{"compound": "layered LiCoO2", "space_group": "R-3m", "method": "DFT-PBEsol", "shear modulus (VRH average) [GPa]": 90.22, "VRH-averaged elastic modulus E [GPa]": 227.4, "c11 [GPa]": 367.1, "c12 [GPa]": 112.2, "c13 [GPa]": 73.16, "lab value": "shear modulus = 80 GPa (pulse-echo ultrasound), Young's modulus = 198 GPa (pulse-echo ultrasound)"}
{"compound": "barium zirconium hafnium oxide Ba3ZrHf2O9", "space_group": "P4/mmm", "method": "MACE-MPA-0 (machine-learned potential)", "shear modulus (VRH average) [GPa]": 92.83, "VRH-averaged elastic modulus E [GPa]": 232.4, "VRH Poisson's ratio": 0.252, "longitudinal wave speed c_L in a polycrystal [km s⁻¹]": 6.156, "v_t (polycrystal) [km s⁻¹]": 3.546, "Debye characteristic temperature from elastic data [K]": 474.7}
{"compound": "scandium aluminum nitride Sc3AlN4", "space_group": "Pm-3m", "method": "PET-OMAD-S (machine-learned potential)", "shear modulus (VRH average) [GPa]": 167.2, "VRH-averaged elastic modulus E [GPa]": 398.2, "c11 [GPa]": 418.6, "c12 [GPa]": 112.2, "c44 [GPa]": 177.3, "VRH Poisson's ratio": 0.190}
{"compound": "Na3Cu5O4", "space_group": "Cm", "method": "MACE-MPA-0 (machine-learned potential)", "shear modulus (VRH average) [GPa]": 12.31, "VRH-averaged elastic modulus E [GPa]": 34.51, "VRH Poisson's ratio": 0.402, "longitudinal wave speed c_L in a polycrystal [km s⁻¹]": 4.159, "v_t (polycrystal) [km s⁻¹]": 1.685, "Debye characteristic temperature from elastic data [K]": 233.6}
{"compound": "ScLaBiFeO6", "space_group": "R3", "method": "SevenNet-l3i5+D3(BJ) (machine-learned potential)", "shear modulus (VRH average) [GPa]": 60.08, "VRH-averaged elastic modulus E [GPa]": 141.3, "c11 [GPa]": 195.0, "c12 [GPa]": 66.96, "c13 [GPa]": 24.16, "c33 [GPa]": 92.69}
{"compound": "intermetallic TiMo3Ru4", "space_group": "Cmmm", "method": "PET-OMat-S (machine-learned potential)", "shear modulus (VRH average) [GPa]": 111.8, "VRH-averaged elastic modulus E [GPa]": 292.1}
{"compound": "potassium aluminum zirconium oxide KAlZr2O6", "space_group": "Amm2", "method": "SevenNet-0 (machine-learned potential)", "shear modulus (VRH average) [GPa]": 23.65, "VRH-averaged elastic modulus E [GPa]": 62.78, "VRH Poisson's ratio": 0.328, "longitudinal wave speed c_L in a polycrystal [km s⁻¹]": 5.537, "v_t (polycrystal) [km s⁻¹]": 2.804, "Debye characteristic temperature from elastic data [K]": 350.6}
{"compound": "ZnSiN2", "space_group": "P-6m2", "method": "SevenNet-0 (machine-learned potential)", "shear modulus (VRH average) [GPa]": 49.77, "VRH-averaged elastic modulus E [GPa]": 137.5, "c11 [GPa]": 209.6, "c12 [GPa]": 170.6, "c13 [GPa]": 185.3, "c33 [GPa]": 257.9}
{"compound": "tin antimonide SnSb7", "space_group": "R3m", "method": "MACE-MPA-0 (machine-learned potential)", "shear modulus (VRH average) [GPa]": 10.04, "VRH-averaged elastic modulus E [GPa]": 27.34, "c11 [GPa]": 65.28, "c12 [GPa]": 26.73, "c13 [GPa]": 23.54, "c33 [GPa]": 34.45}
{"compound": "In2GaPAs2", "space_group": "P3m1", "method": "PET-OMat-S (machine-learned potential)", "shear modulus (VRH average) [GPa]": 29.86, "VRH-averaged elastic modulus E [GPa]": 75.65, "c11 [GPa]": 97.36, "c12 [GPa]": 33.48, "c13 [GPa]": 28.29, "c33 [GPa]": 112.2}
{"compound": "ScGa3Al2N6", "space_group": "Cm", "method": "PET-OMAD-S (machine-learned potential)", "shear modulus (VRH average) [GPa]": 83.98, "VRH-averaged elastic modulus E [GPa]": 217.4}
{"compound": "intermetallic LuIn3", "space_group": "Pm-3m", "system": "using the LaIn3 cell parameters", "method": "MACE-MPA-0 (machine-learned potential)", "shear modulus (VRH average) [GPa]": 16.47, "VRH-averaged elastic modulus E [GPa]": 40.38, "c11 [GPa]": 43.76, "c12 [GPa]": 14.97, "c44 [GPa]": 18.02, "VRH Poisson's ratio": 0.226}
{"compound": "indium gallium aluminum phosphide InGaAlP3", "space_group": "P3m1", "method": "SevenNet-0 (machine-learned potential)", "shear modulus (VRH average) [GPa]": 29.15, "VRH-averaged elastic modulus E [GPa]": 76.90, "c11 [GPa]": 111.8, "c12 [GPa]": 50.09, "c13 [GPa]": 47.74, "c33 [GPa]": 122.5}
{"compound": "NaLaNi4Si2", "space_group": "P-6m2", "method": "PET-OMat-S (machine-learned potential)", "shear modulus (VRH average) [GPa]": 31.31, "VRH-averaged elastic modulus E [GPa]": 81.66, "c11 [GPa]": 176.1, "c12 [GPa]": 70.41, "c13 [GPa]": 26.27, "c33 [GPa]": 85.47}
{"compound": "Cd4SnSeTe4", "space_group": "R3m", "method": "PET-OMAD-S (machine-learned potential)", "shear modulus (VRH average) [GPa]": 22.05, "VRH-averaged elastic modulus E [GPa]": 57.83, "c11 [GPa]": 80.33, "c12 [GPa]": 34.23, "c13 [GPa]": 40.24, "c33 [GPa]": 70.27}
{"compound": "Pb2CGe", "space_group": "Pmn2_1", "method": "PET-OMAD-S (machine-learned potential)", "shear modulus (VRH average) [GPa]": 23.81, "VRH-averaged elastic modulus E [GPa]": 62.56, "VRH Poisson's ratio": 0.314, "longitudinal wave speed c_L in a polycrystal [km s⁻¹]": 3.196, "v_t (polycrystal) [km s⁻¹]": 1.664, "Debye characteristic temperature from elastic data [K]": 191.9}